Relaxed structures from a DFT study of I on Sb's site in GaSb (F-43m)

They can include metastable forms and reference structures, such as a clean host or a free molecule. Learned potentials proposed many of the starting structures, and made any amorphous part.

A periodic cell (Ga27ISb26, charge +2), relaxed in r2SCAN+rVV10 with forces of up to 0.10 eV/Å left:
54
Lattice="9.157 0 -9.157 0 9.157 -9.157 9.157 9.157 0" pbc="T T T"
I 10.69 10.609 -16.778
Sb 13.778 13.77 -16.72
Sb 16.779 16.767 -16.741
Sb 10.658 7.608 -13.703
Sb 7.621 10.66 -13.708
Sb 13.777 10.748 -13.692
Sb 10.754 13.77 -13.695
Sb 16.794 13.766 -13.724
Sb 13.753 16.815 -13.718
Ga 6.11 6.125 -12.203
Ga 9.176 9.175 -12.179
Ga 12.215 12.21 -12.153
Sb 10.632 4.611 -10.71
Sb 13.74 7.636 -10.667
Sb 7.625 7.656 -10.685
Sb 4.604 10.66 -10.698
Sb 10.693 10.685 -10.657
Sb 16.768 10.742 -10.705
Sb 7.645 13.733 -10.671
Sb 13.747 13.766 -10.675
Sb 10.726 16.768 -10.695
Ga 9.159 6.156 -9.156
Ga 9.159 12.206 -9.154
Ga 6.128 9.176 -9.138
Ga 12.215 9.154 -9.149
Ga 15.225 12.207 -9.145
Ga 12.199 15.236 -9.131
Sb 7.609 4.609 -7.681
Sb 4.607 7.606 -7.656
Sb 10.691 7.643 -7.625
Sb 7.654 10.684 -7.622
Sb 13.723 10.684 -7.627
Sb 10.69 13.708 -7.625
Ga 6.091 0.022 -6.11
Ga 3.063 3.05 -6.094
Ga 6.117 6.105 -6.076
Ga 12.223 6.158 -6.094
Ga 9.165 9.153 -6.103
Ga 6.16 12.209 -6.099
Ga 9.186 15.235 -6.112
Ga 9 3.255 -5.927
Ga 3.232 9.011 -5.922
Sb 4.581 4.576 -4.577
Sb 7.647 7.636 -4.577
Sb 10.685 10.684 -4.594
Ga 12.2 9.178 -3.068
Ga 9.168 12.207 -3.091
Ga 6.113 3.079 -3.045
Ga 3.084 6.107 -3.041
Ga 9.147 6.106 -3.047
Ga 6.115 9.131 -3.044
Ga 3.233 3.261 -0.167
Ga 9.001 9.013 -0.157
Ga 6.116 6.107 -0.01

A periodic cell (Ga27ISb26), relaxed in r2SCAN+rVV10 with forces of up to 0.11 eV/Å left:
54
Lattice="9.157 0 -9.157 0 9.157 -9.157 9.157 9.157 0" pbc="T T T"
Sb 13.821 13.889 -16.763
Sb 16.902 16.876 -16.694
Ga 18.213 15.16 -15.179
Sb 13.441 10.573 -14.027
Sb 10.633 7.518 -13.676
Sb 7.669 10.687 -13.676
Sb 16.719 13.592 -13.71
Sb 13.771 16.83 -13.712
Sb 10.713 13.891 -13.647
Ga 15.103 9.27 -12.36
Ga 12.176 12.142 -12.305
Ga 9.188 9.112 -12.167
Ga 6.152 12.241 -12.163
Ga 15.244 15.196 -12.229
Sb 10.607 4.6 -10.816
Sb 7.609 7.594 -10.706
Sb 13.726 7.661 -10.734
Sb 16.802 10.38 -10.672
Sb 10.682 10.689 -10.681
Sb 13.768 13.591 -10.75
Sb 4.64 10.684 -10.648
Sb 7.67 13.792 -10.648
Sb 10.799 16.862 -10.577
Ga 15.32 12.041 -9.267
Ga 9.152 6.083 -9.17
Ga 15.365 6.265 -9.173
Ga 12.213 9.143 -9.168
Ga 12.302 15.153 -9.248
Ga 6.152 9.114 -9.126
Ga 9.179 12.226 -9.137
I 10.19 2.221 -8.116
Ga 1.046 8.64 -8.128
Sb 7.504 4.606 -7.71
Sb 4.644 7.522 -7.677
Sb 10.652 7.638 -7.66
Sb 7.634 10.693 -7.629
Sb 13.723 10.692 -7.644
Sb 10.686 13.781 -7.625
Ga 2.796 8.837 -6.362
Ga 6.116 0.067 -6.09
Ga 6.1 6.086 -6.08
Ga 12.214 6.203 -6.103
Ga 9.144 9.145 -6.099
Ga 6.003 12.141 -6.138
Ga 12.196 12.223 -6.118
Ga 8.922 3.405 -5.874
Sb 4.593 4.546 -4.568
Sb 7.579 7.666 -4.582
Sb 10.673 10.69 -4.591
Ga 3.079 0.062 -3.051
Ga 3.076 6.084 -3.064
Ga 9.146 6.268 -2.95
Ga 9.046 12.042 -3.001
Ga 3.278 3.394 -0.235

A periodic cell (Ga27ISb26, charge -2), relaxed in r2SCAN+rVV10:
54
Lattice="9.157 0 -9.157 0 9.157 -9.157 9.157 9.157 0" pbc="T T T"
Ga 9.739 9.321 -17.741
I 10.683 12.178 -16.79
Sb 13.899 13.8 -16.802
Sb 16.904 16.825 -16.763
Ga 11.604 9.317 -15.859
Ga 12.184 15.158 -15.282
Ga 15.239 18.207 -15.284
Ga 18.243 15.168 -15.186
Sb 13.471 10.419 -13.998
Sb 10.661 7.665 -13.843
Sb 7.564 10.573 -13.67
Sb 16.756 13.543 -13.711
Sb 13.736 16.673 -13.743
Sb 10.665 13.796 -13.567
Ga 12.21 6.213 -12.315
Ga 12.226 12.048 -12.305
Ga 9.173 9.046 -12.183
Ga 15.252 9.381 -12.22
Ga 6.114 12.213 -12.199
Ga 15.261 15.119 -12.213
Ga 12.197 18.202 -12.232
Ga 9.166 15.378 -12.098
Sb 10.7 4.635 -10.855
Sb 7.632 7.508 -10.682
Sb 13.786 7.659 -10.734
Sb 4.649 10.571 -10.746
Sb 10.669 10.633 -10.68
Sb 13.765 13.544 -10.715
Sb 7.648 13.746 -10.665
Sb 10.723 16.817 -10.566
Sb 17.03 10.42 -10.448
Ga 12.221 9.093 -9.17
Ga 15.361 12.047 -9.18
Ga 12.299 15.169 -9.22
Ga 9.187 5.997 -9.137
Ga 15.368 6.221 -9.15
Ga 6.138 9.045 -9.136
Ga 9.173 12.191 -9.143
Sb 7.466 4.642 -7.621
Sb 10.683 7.572 -7.632
Sb 4.473 7.675 -7.643
Sb 7.639 10.635 -7.641
Sb 13.732 10.635 -7.623
Sb 10.689 13.742 -7.627
Ga 6.005 6.216 -6.106
Ga 9.148 9.092 -6.091
Ga 6.005 12.046 -6.089
Ga 12.207 12.189 -6.111
Ga 8.793 3.355 -5.744
Sb 4.577 4.581 -4.585
Sb 10.702 10.63 -4.583
Sb 7.584 7.66 -4.526
Ga 9.14 12.047 -2.964
Ga 3.416 3.352 -0.363

A periodic cell (Ga27ISb26, charge -4), relaxed in r2SCAN+rVV10 with forces of up to 0.24 eV/Å left:
54
Lattice="9.157 0 -9.157 0 9.157 -9.157 9.157 9.157 0" pbc="T T T"
Ga 15.277 15.288 -18.108
Ga 11.632 11.24 -17.625
Sb 13.481 13.525 -17.063
Sb 17.01 16.98 -16.964
I 9.698 10.678 -15.415
Ga 15.175 12.284 -15.381
Ga 9.189 6.208 -15.316
Ga 6.213 9.143 -15.35
Sb 10.884 7.7 -13.915
Sb 13.704 10.6 -13.94
Sb 16.85 13.703 -13.859
Sb 13.792 16.705 -13.885
Sb 10.676 13.857 -13.679
Sb 7.275 10.653 -13.371
Ga 12.216 12.124 -12.361
Ga 3.198 9.117 -12.295
Ga 9.248 9.092 -12.35
Ga 15.322 15.2 -12.314
Ga 9.208 3.132 -12.164
Ga 12.079 6.058 -12.203
Ga 15.218 9.229 -12.236
Sb 7.765 7.511 -10.777
Sb 13.78 13.645 -10.803
Sb 13.781 7.561 -10.729
Sb 16.913 10.599 -10.7
Sb 10.691 10.665 -10.748
Sb 10.794 16.826 -10.735
Sb 7.607 13.828 -10.647
Sb 10.919 4.346 -10.481
Sb 4.385 10.634 -10.45
Ga 6.21 9.071 -9.307
Ga 12.313 15.23 -9.269
Ga 9.299 5.983 -9.203
Ga 12.255 9.116 -9.241
Ga 15.32 12.121 -9.234
Ga 9.175 12.232 -9.21
Ga 0.604 9.535 -9.093
Sb 7.626 4.564 -7.674
Sb 4.735 7.547 -7.731
Sb 10.682 7.653 -7.669
Sb 7.62 10.694 -7.707
Sb 13.746 10.669 -7.668
Sb 10.724 13.778 -7.695
Ga 3.071 9.36 -6.746
Ga 12.219 6.007 -6.26
Ga 3.075 3.078 -6.132
Ga 6.153 6.084 -6.122
Ga 9.173 9.221 -6.134
Ga 8.414 3.622 -5.361
Sb 4.58 4.608 -4.556
Sb 7.638 7.683 -4.598
Sb 10.732 10.7 -4.575
Ga 9.182 6.218 -2.991
Ga 5.826 3.101 -2.731

A periodic cell (Ga27ISb26, charge -3, atomic moments summing to 0.5 μB), relaxed in r2SCAN+rVV10 with forces of up to 0.11 eV/Å left:
54
Lattice="9.157 0 -9.157 0 9.157 -9.157 9.157 9.157 0" pbc="T T T"
Ga 15.226 15.249 -18.135
Sb 13.465 13.459 -17.046
Sb 16.949 16.946 -16.983
I 9.654 10.551 -15.573
Ga 15.219 12.316 -15.36
Ga 9.197 6.251 -15.316
Ga 6.197 9.143 -15.341
Sb 10.886 7.737 -13.887
Sb 13.793 16.683 -13.899
Sb 13.768 10.688 -13.831
Sb 16.868 13.754 -13.849
Sb 10.669 13.83 -13.67
Sb 7.298 10.68 -13.406
Ga 9.237 9.127 -12.327
Ga 12.209 12.162 -12.28
Ga 15.326 15.225 -12.294
Ga 12.352 18.246 -12.332
Ga 9.222 3.164 -12.189
Ga 12.057 6.056 -12.178
Ga 15.237 9.185 -12.21
Sb 7.79 7.513 -10.767
Sb 13.775 13.695 -10.764
Sb 13.757 7.556 -10.714
Sb 10.687 10.671 -10.712
Sb 16.857 10.685 -10.736
Sb 10.795 16.817 -10.749
Sb 4.48 10.595 -10.558
Sb 7.616 13.808 -10.622
Sb 10.915 4.306 -10.449
Ga 6.247 9.069 -9.3
Ga 9.292 5.966 -9.191
Ga 12.243 9.112 -9.217
Ga 0.504 9.569 -9.244
Ga 9.176 12.223 -9.173
Ga 15.285 12.154 -9.202
Ga 12.281 15.243 -9.231
Ga 2.595 11.003 -8.64
Sb 7.564 4.625 -7.656
Sb 4.7 7.602 -7.739
Sb 10.686 7.627 -7.655
Sb 7.624 10.688 -7.678
Sb 13.735 10.668 -7.656
Sb 10.713 13.784 -7.664
Ga 3.199 9.476 -6.61
Ga 12.223 5.974 -6.25
Ga 3.065 3.065 -6.125
Ga 6.086 6.142 -6.099
Ga 9.181 9.203 -6.129
Ga 8.518 3.538 -5.487
Sb 4.541 4.622 -4.559
Sb 7.64 7.675 -4.589
Sb 10.724 10.691 -4.571
Ga 9.162 6.197 -2.985
Ga 5.866 3.15 -2.786

A periodic cell (Ga27ISb26, charge -1, atomic moments summing to 0.6 μB), relaxed in r2SCAN+rVV10:
54
Lattice="9.157 0 -9.157 0 9.157 -9.157 9.157 9.157 0" pbc="T T T"
Sb 13.797 13.844 -16.785
Sb 16.86 16.872 -16.724
Ga 15.174 12.155 -15.282
Ga 18.21 15.197 -15.183
Sb 13.495 10.587 -13.973
Sb 10.651 7.56 -13.7
Sb 7.638 10.664 -13.676
Sb 16.738 13.605 -13.707
Sb 10.691 13.847 -13.673
Sb 13.756 16.799 -13.723
Ga 15.152 9.288 -12.309
Ga 12.19 12.158 -12.291
Ga 9.183 9.109 -12.171
Ga 6.148 12.234 -12.17
Ga 15.25 15.194 -12.224
Sb 10.64 4.595 -10.809
Sb 7.621 7.586 -10.693
Sb 13.728 7.662 -10.732
Sb 4.646 10.664 -10.678
Sb 10.677 10.697 -10.681
Sb 13.773 13.603 -10.731
Sb 7.658 13.797 -10.661
Sb 16.857 10.389 -10.614
Sb 10.77 16.861 -10.613
Ga 15.328 12.048 -9.252
Ga 9.157 6.055 -9.164
Ga 15.331 6.238 -9.161
Ga 12.21 9.149 -9.167
Ga 12.302 15.192 -9.25
Ga 6.149 9.113 -9.13
Ga 9.179 12.245 -9.139
I 10.184 2.238 -8.124
Ga 1.032 8.619 -8.136
Sb 7.51 4.601 -7.677
Sb 4.62 7.568 -7.658
Sb 10.652 7.633 -7.66
Sb 7.636 10.703 -7.636
Sb 13.72 10.695 -7.635
Sb 10.686 13.811 -7.627
Ga 2.779 8.965 -6.375
Ga 6.093 0.026 -6.093
Ga 6.09 6.107 -6.092
Ga 12.204 6.166 -6.114
Ga 9.146 9.152 -6.102
Ga 12.191 12.238 -6.121
Ga 8.934 3.32 -5.887
Sb 4.594 4.561 -4.57
Sb 7.582 7.67 -4.579
Sb 10.682 10.693 -4.59
Ga 3.076 0.025 -3.067
Ga 3.066 6.101 -3.075
Ga 9.16 6.244 -2.983
Ga 9.059 12.05 -2.991
Ga 3.269 3.313 -0.223

A periodic cell (Ga27ISb26, charge +1, atomic moments summing to 0.5 μB), relaxed in r2SCAN+rVV10 with forces of up to 0.10 eV/Å left:
54
Lattice="9.157 0 -9.157 0 9.157 -9.157 9.157 9.157 0" pbc="T T T"
I 10.695 10.662 -16.778
Sb 13.771 13.77 -16.748
Sb 16.775 16.769 -16.739
Sb 10.661 7.616 -13.704
Sb 7.62 10.677 -13.703
Sb 13.767 10.732 -13.706
Sb 10.724 13.77 -13.703
Sb 16.797 13.757 -13.722
Sb 13.751 16.805 -13.719
Ga 6.114 6.121 -12.2
Ga 9.169 9.178 -12.183
Ga 12.213 12.22 -12.172
Sb 10.662 4.611 -10.696
Sb 7.635 7.648 -10.681
Sb 13.738 7.634 -10.675
Sb 4.609 10.676 -10.696
Sb 10.696 10.69 -10.662
Sb 16.776 10.73 -10.694
Sb 7.636 13.733 -10.679
Sb 13.749 13.757 -10.674
Sb 10.728 16.768 -10.696
Ga 12.219 9.159 -9.15
Ga 9.158 12.212 -9.157
Ga 6.087 3.061 -9.14
Ga 9.164 6.143 -9.15
Ga 6.13 9.177 -9.149
Ga 12.207 15.24 -9.135
Sb 7.618 4.612 -7.652
Sb 4.611 7.614 -7.657
Sb 10.694 7.646 -7.622
Sb 7.651 10.688 -7.621
Sb 13.734 10.686 -7.625
Sb 10.69 13.715 -7.623
Ga 6.097 0.021 -6.095
Ga 3.063 3.051 -6.094
Ga 0.023 6.084 -6.105
Ga 6.104 6.106 -6.088
Ga 12.222 6.143 -6.094
Ga 9.164 9.157 -6.099
Ga 6.143 12.219 -6.103
Ga 9.018 3.198 -5.956
Ga 3.194 9.019 -5.966
Sb 4.581 4.578 -4.576
Sb 7.638 7.634 -4.58
Sb 10.687 10.686 -4.582
Ga 3.058 0.02 -3.061
Ga 0.017 3.06 -3.07
Ga 6.106 3.065 -3.051
Ga 3.071 6.106 -3.051
Ga 9.147 6.111 -3.044
Ga 6.113 9.141 -3.045
Ga 3.203 3.199 -0.139
Ga 9.029 9.017 -0.127
Ga 6.117 6.112 -0.01

A periodic cell (Ga27ISb26), relaxed in r2SCAN+rVV10 with forces of up to 0.20 eV/Å left:
54
Lattice="9.157 0 -9.157 0 9.157 -9.157 9.157 9.157 0" pbc="T T T"
Ga 15.244 15.261 -18.217
I 10.56 10.58 -16.946
Sb 16.785 16.856 -16.754
Sb 13.694 13.712 -16.744
Sb 10.658 7.643 -13.763
Sb 13.75 10.742 -13.751
Sb 10.755 13.719 -13.795
Sb 7.611 10.713 -13.745
Sb 16.798 13.764 -13.74
Sb 13.756 16.81 -13.745
Ga 6.124 6.132 -12.218
Ga 12.263 6.18 -12.21
Ga 9.179 9.212 -12.231
Ga 15.309 9.263 -12.197
Ga 12.234 12.23 -12.212
Ga 9.286 15.276 -12.241
Sb 10.65 4.635 -10.753
Sb 7.639 7.689 -10.712
Sb 13.796 7.679 -10.666
Sb 4.607 10.713 -10.743
Sb 10.701 10.719 -10.693
Sb 7.67 13.834 -10.673
Sb 13.763 13.758 -10.701
Sb 10.751 16.867 -10.696
Sb 16.889 10.723 -10.612
Ga 9.163 6.156 -9.185
Ga 6.119 9.212 -9.173
Ga 12.226 9.18 -9.173
Ga 9.155 12.238 -9.184
Ga 15.253 12.2 -9.204
Ga 12.199 15.27 -9.222
Sb 7.598 4.633 -7.696
Sb 4.587 7.647 -7.69
Sb 10.694 7.662 -7.653
Sb 10.682 13.774 -7.663
Sb 7.648 10.716 -7.64
Sb 13.729 10.723 -7.639
Ga 9.121 15.274 -6.151
Ga 3.06 3.114 -6.128
Ga 9.057 3.186 -6.055
Ga 12.219 6.144 -6.122
Ga 6.143 6.184 -6.087
Ga 9.179 9.183 -6.119
Ga 15.235 9.176 -6.114
Ga 6.131 12.233 -6.109
Ga 3.146 9.109 -6.043
Sb 4.593 4.639 -4.603
Sb 7.685 7.682 -4.55
Sb 10.708 10.726 -4.611
Ga 6.144 3.158 -3.052
Ga 12.231 9.173 -3.107
Ga 9.138 12.205 -3.09
Ga 8.081 8.017 -1.102
Ga 3.139 3.187 -0.146

A periodic cell (Ga27ISb26, charge -1, atomic moments summing to 0.6 μB), relaxed in r2SCAN+rVV10 with forces of up to 0.11 eV/Å left:
54
Lattice="9.157 0 -9.157 0 9.157 -9.157 9.157 9.157 0" pbc="T T T"
Sb 13.907 13.845 -16.766
Sb 16.879 16.803 -16.73
I 10.972 11.903 -16.499
Ga 12.211 15.232 -15.253
Ga 15.248 18.254 -15.276
Ga 18.22 15.126 -15.193
Sb 13.517 10.387 -13.95
Sb 10.602 7.606 -13.797
Sb 7.587 10.638 -13.707
Sb 16.732 13.539 -13.705
Sb 13.757 16.737 -13.716
Sb 10.702 13.84 -13.556
Ga 12.221 6.203 -12.273
Ga 12.23 12.037 -12.313
Ga 9.149 9.101 -12.192
Ga 15.286 9.315 -12.184
Ga 15.258 15.14 -12.212
Ga 12.196 18.247 -12.218
Ga 9.155 15.361 -12.088
Sb 10.657 4.655 -10.805
Sb 7.609 7.562 -10.7
Sb 13.783 7.657 -10.701
Sb 4.608 10.637 -10.726
Sb 10.674 10.642 -10.68
Sb 13.769 13.54 -10.732
Sb 7.64 13.736 -10.668
Sb 10.746 16.789 -10.589
Sb 17.045 10.46 -10.425
Ga 6.12 9.102 -9.159
Ga 12.227 9.12 -9.159
Ga 15.358 12.068 -9.176
Ga 12.286 15.125 -9.238
Ga 6.223 15.366 -9.154
Ga 9.172 6.089 -9.142
Ga 9.165 12.186 -9.147
Ga 0.593 9.138 -8.568
Sb 7.508 4.659 -7.655
Sb 4.515 7.616 -7.7
Sb 10.693 7.609 -7.619
Sb 7.632 10.643 -7.637
Sb 13.735 10.663 -7.62
Sb 10.68 13.731 -7.63
Ga 2.443 9.031 -6.704
Ga 6.039 6.204 -6.088
Ga 9.153 9.12 -6.086
Ga 5.993 12.037 -6.085
Ga 12.202 12.2 -6.105
Ga 8.846 3.424 -5.786
Sb 4.565 4.598 -4.589
Sb 10.694 10.655 -4.573
Sb 7.614 7.656 -4.527
Ga 6.097 3.066 -3.06
Ga 9.134 12.069 -2.96
Ga 3.371 3.422 -0.31

A periodic cell (Ga27ISb26, charge -2), relaxed in r2SCAN+rVV10:
54
Lattice="9.157 0 -9.157 0 9.157 -9.157 9.157 9.157 0" pbc="T T T"
Ga 15.337 15.325 -18.291
Ga 9.729 9.235 -17.753
Sb 13.878 13.745 -16.766
Sb 16.878 16.784 -16.763
Ga 11.591 9.41 -15.869
Ga 12.185 15.149 -15.282
Ga 15.238 18.193 -15.282
Ga 18.254 15.17 -15.173
Sb 13.513 10.398 -13.958
Sb 10.661 7.706 -13.869
Sb 7.562 10.586 -13.69
Sb 16.779 13.545 -13.686
Sb 13.74 16.656 -13.737
Sb 10.701 13.739 -13.591
Ga 12.266 12.03 -12.278
Ga 9.172 9.071 -12.195
Ga 15.298 9.363 -12.178
Ga 6.112 12.212 -12.202
Ga 15.275 15.12 -12.197
Ga 12.198 18.19 -12.234
Ga 9.182 15.323 -12.132
Sb 10.71 4.694 -10.877
Sb 7.623 7.548 -10.687
Sb 13.8 7.649 -10.719
Sb 4.628 10.585 -10.749
Sb 10.678 10.63 -10.671
Sb 13.788 13.545 -10.692
Sb 7.65 13.73 -10.664
Sb 10.721 16.774 -10.594
Sb 17.054 10.418 -10.424
Ga 12.232 9.09 -9.165
Ga 15.386 12.051 -9.151
Ga 12.31 15.17 -9.209
Ga 9.173 6.031 -9.149
Ga 6.12 9.072 -9.134
Ga 9.181 12.186 -9.134
I 10.437 3.027 -7.879
Sb 7.444 4.699 -7.612
Sb 10.69 7.572 -7.628
Sb 4.444 7.716 -7.64
Sb 7.648 10.632 -7.632
Sb 13.74 10.634 -7.616
Sb 10.696 13.742 -7.62
Ga 5.973 6.256 -6.095
Ga 9.156 9.087 -6.083
Ga 12.212 12.188 -6.104
Ga 6.035 12.029 -6.049
Ga 8.807 3.365 -5.764
Sb 4.576 4.59 -4.586
Sb 10.707 10.629 -4.575
Sb 7.601 7.647 -4.514
Ga 3.065 6.255 -3.19
Ga 9.168 12.052 -2.938
Ga 3.398 3.366 -0.349

A periodic cell (Ga27ISb26, charge -1, atomic moments summing to 0.6 μB), relaxed in r2SCAN+rVV10:
54
Lattice="9.157 0 -9.157 0 9.157 -9.157 9.157 9.157 0" pbc="T T T"
I 10.583 11.905 -16.886
Sb 13.883 13.831 -16.758
Sb 16.864 16.79 -16.709
Ga 12.199 15.241 -15.268
Ga 15.246 18.267 -15.261
Ga 18.241 15.133 -15.177
Sb 13.478 10.431 -13.998
Sb 10.63 7.626 -13.811
Sb 7.604 10.635 -13.691
Sb 16.747 13.546 -13.696
Sb 13.758 16.726 -13.719
Sb 10.71 13.826 -13.586
Ga 12.235 12.056 -12.309
Ga 9.17 9.086 -12.19
Ga 15.249 9.315 -12.223
Ga 6.119 12.217 -12.196
Ga 15.267 15.143 -12.208
Ga 12.217 18.262 -12.226
Sb 10.668 4.665 -10.843
Sb 7.621 7.559 -10.694
Sb 13.77 7.653 -10.719
Sb 4.626 10.634 -10.71
Sb 10.676 10.651 -10.687
Sb 13.78 13.546 -10.725
Sb 7.651 13.75 -10.665
Sb 10.773 16.781 -10.607
Sb 17.013 10.417 -10.459
Ga 15.358 6.21 -9.157
Ga 12.222 9.119 -9.17
Ga 15.364 12.05 -9.183
Ga 12.306 15.131 -9.222
Ga 9.173 6.058 -9.145
Ga 6.129 9.089 -9.144
Ga 9.173 12.194 -9.148
Ga 0.602 9.064 -8.562
Sb 7.472 4.671 -7.651
Sb 4.508 7.635 -7.679
Sb 10.681 7.609 -7.636
Sb 7.636 10.653 -7.64
Sb 13.734 10.654 -7.624
Sb 10.687 13.735 -7.628
Ga 2.448 9.092 -6.706
Ga 6.013 6.202 -6.093
Ga 9.149 9.12 -6.093
Ga 6.007 12.055 -6.085
Ga 12.206 12.196 -6.107
Ga 8.828 3.44 -5.772
Sb 4.578 4.578 -4.582
Sb 10.694 10.651 -4.577
Sb 7.599 7.656 -4.544
Ga 3.064 6.198 -3.148
Ga 9.159 6.211 -2.956
Ga 9.132 12.051 -2.954
Ga 3.389 3.438 -0.324

A periodic cell (Ga27ISb26, charge -1, atomic moments summing to 0.5 μB), relaxed in r2SCAN+rVV10 with forces of up to 0.12 eV/Å left:
54
Lattice="9.157 0 -9.157 0 9.157 -9.157 9.157 9.157 0" pbc="T T T"
Sb 13.907 13.858 -16.77
Sb 16.881 16.809 -16.73
I 10.971 11.91 -16.508
Ga 12.206 15.241 -15.259
Ga 15.246 18.257 -15.278
Ga 18.223 15.131 -15.195
Sb 13.52 10.402 -13.951
Sb 10.604 7.611 -13.797
Sb 7.586 10.64 -13.709
Sb 16.738 13.546 -13.705
Sb 13.757 16.738 -13.718
Sb 10.699 13.847 -13.561
Ga 12.223 6.207 -12.275
Ga 12.229 12.049 -12.313
Ga 9.148 9.102 -12.194
Ga 15.287 9.325 -12.185
Ga 15.257 15.142 -12.214
Ga 12.197 18.253 -12.224
Ga 9.157 15.372 -12.09
Sb 10.66 4.657 -10.808
Sb 7.609 7.563 -10.702
Sb 13.782 7.667 -10.705
Sb 4.609 10.641 -10.729
Sb 10.67 10.649 -10.687
Sb 13.77 13.545 -10.731
Sb 7.639 13.743 -10.675
Sb 10.75 16.799 -10.591
Sb 17.049 10.46 -10.424
Ga 6.122 9.106 -9.163
Ga 12.223 9.128 -9.164
Ga 15.359 12.069 -9.179
Ga 9.161 12.193 -9.153
Ga 12.285 15.131 -9.24
Ga 6.225 15.377 -9.159
Ga 9.173 6.088 -9.144
Ga 0.61 9.139 -8.555
Sb 7.509 4.659 -7.657
Sb 4.519 7.62 -7.703
Sb 10.688 7.617 -7.626
Sb 7.628 10.652 -7.64
Sb 13.734 10.666 -7.623
Sb 10.68 13.733 -7.634
Ga 2.462 9.041 -6.689
Ga 6.041 6.207 -6.092
Ga 9.149 9.127 -6.09
Ga 5.994 12.051 -6.088
Ga 12.201 12.204 -6.109
Ga 8.848 3.423 -5.788
Sb 4.565 4.602 -4.593
Sb 10.692 10.661 -4.576
Sb 7.611 7.664 -4.53
Ga 6.096 3.07 -3.063
Ga 9.134 12.072 -2.959
Ga 3.377 3.429 -0.314

A periodic cell (Ga64ISb63, charge +2), relaxed in r2SCAN+rVV10:
128
Lattice="-12.2093 0 12.2093 0 12.2093 12.2093 -12.2093 12.2093 0" pbc="T T T"
Ga -6.112 6.107 0.006
Ga -6.114 3.061 3.059
Ga -9.149 6.098 3.06
Ga -3.068 6.124 3.07
Ga -6.09 9.144 3.071
Ga -0.191 3.264 3.244
Ga -8.979 12.044 3.233
Sb -4.581 4.583 4.579
Sb -7.629 7.63 4.581
Sb -10.716 10.659 4.612
Sb -13.761 13.707 4.608
Ga -6.108 0.006 6.102
Ga -9.15 3.061 6.095
Ga -3.068 3.071 6.121
Ga -12.204 6.107 6.097
Ga -6.101 6.109 6.108
Ga -0.019 6.124 6.121
Ga -9.137 9.144 6.121
Ga -15.26 9.165 6.103
Ga -3.057 9.152 6.109
Ga -12.199 12.223 6.143
Ga -6.089 12.19 6.121
Ga -9.156 15.265 6.153
Sb -7.63 4.583 7.628
Sb -10.689 7.636 7.628
Sb -4.578 7.631 7.631
Sb -13.739 10.689 7.633
Sb -7.629 10.686 7.638
Sb -16.787 13.733 7.631
Sb -13.734 16.791 7.636
Sb -10.678 13.743 7.658
Ga -6.088 3.072 9.141
Ga -9.139 6.125 9.141
Ga -0.019 9.144 9.141
Ga -3.068 12.19 9.141
Ga -15.265 6.116 9.155
Ga -3.055 6.108 9.154
Ga -18.316 9.164 9.159
Ga -12.204 9.169 9.154
Ga -6.1 9.152 9.153
Ga -15.258 12.216 9.162
Ga -9.148 12.206 9.17
Ga -12.214 15.271 9.17
Ga -6.107 15.26 9.162
Ga -9.163 18.317 9.167
Sb -10.734 4.621 10.648
Sb -7.631 7.641 10.684
Sb -13.747 7.655 10.673
Sb -16.788 10.689 10.681
Sb -10.683 10.69 10.684
Sb -4.584 10.685 10.683
Sb -19.811 13.707 10.655
Sb -13.733 13.739 10.686
Sb -7.63 13.742 10.686
Sb -16.783 16.791 10.684
Sb -10.681 16.792 10.688
Sb -13.736 19.839 10.682
Ga -8.961 3.269 12.012
Ga -0.178 12.046 12.031
Ga -6.088 6.124 12.192
Ga -12.21 6.162 12.209
Ga -3.068 9.144 12.191
Ga -15.266 9.17 12.215
Ga -9.15 9.172 12.204
Ga -18.279 12.223 12.22
Ga -12.208 12.212 12.211
Ga -6.112 12.207 12.204
Ga -15.25 15.271 12.205
Ga -9.16 15.261 12.212
Ga -3.097 15.265 12.208
Ga -12.214 18.309 12.205
Ga -9.166 21.337 12.218
Sb -13.768 4.62 13.685
Sb -16.79 7.636 13.73
Sb -10.682 7.662 13.737
Sb -19.811 10.659 13.703
Sb -13.736 10.689 13.735
Sb -7.63 10.691 13.736
I -22.889 13.702 13.738
Sb -16.762 13.743 13.74
Sb -10.684 13.738 13.735
Sb -4.6 13.743 13.734
Sb -13.732 16.792 13.737
Sb -7.633 16.791 13.735
Sb -16.785 19.845 13.741
Sb -10.682 19.824 13.737
Sb -19.805 16.829 13.785
Sb -13.764 22.867 13.768
Ga -9.156 6.159 15.263
Ga -12.214 9.173 15.268
Ga -6.102 9.169 15.255
Ga -15.25 12.206 15.271
Ga -9.159 12.213 15.26
Ga -3.084 12.221 15.252
Ga -18.267 15.264 15.263
Ga -12.207 15.261 15.259
Ga -15.252 18.317 15.256
Ga -12.2 21.338 15.254
Sb -13.735 7.641 16.787
Sb -16.782 10.686 16.789
Sb -10.682 10.691 16.788
Sb -13.734 13.742 16.788
Sb -7.631 13.738 16.787
Sb -19.806 13.786 16.824
Sb -22.843 16.829 16.824
Sb -16.777 16.807 16.797
Sb -10.684 16.791 16.786
Sb -13.737 19.846 16.79
Sb -19.83 19.864 16.799
Sb -16.788 22.898 16.79
Ga -9.164 9.169 18.317
Ga -12.216 12.206 18.305
Ga -15.259 15.26 18.311
Ga -18.313 18.324 18.316
Sb -13.737 10.685 19.834
Sb -16.788 13.747 19.841
Sb -10.685 13.743 19.817
Sb -13.746 16.808 19.83
Sb -22.887 19.845 19.843
Sb -16.788 19.853 19.84
Sb -19.838 22.898 19.84
Sb -19.83 16.808 19.853
Ga -9.168 12.221 21.333
Ga -12.211 15.265 21.319
Sb -13.77 13.787 22.858
Sb -16.798 16.807 22.883
Sb -19.838 19.846 22.892
Sb -22.86 22.867 22.864
